First-principles data

r2SCAN+D3(BJ)-ATM gives Sr3Bi2Se6 (R-3m, No. 166) a calculated smallest valence-to-conduction band gap at the same k-point of 1.013 eV. In the lab, WSe2 (P63/mmc) shows a smallest direct gap of 1.62 eV (300 K, piezoreflectance). evGW@r2SCAN predicts that 2H-WSe2 (P63/mmc) has a calculated smallest valence-to-conduction band gap at the same k-point of 2.082 eV.